Calculations on CdInNO [Pmc21] with mBJ yield a calculated band gap of 0.23 eV.
With GGA-PBEsol, we obtain for Sc2GeTe4 [C2/m] a calculated band gap of 0.17 eV.
Calculations on monoclinic silicon arsenide (pressure: 1.5 GPa) with DD-PBE0 yield a calculated band gap of 1.14 eV. Measurements on SiAs (C2/m) at ambient pressure find a band gap of 1.45 eV (powder, diffuse reflectance).
Calculations on Ga5N2AsSb2 [Cm] with HISS yield a calculated band gap of 0.00 eV.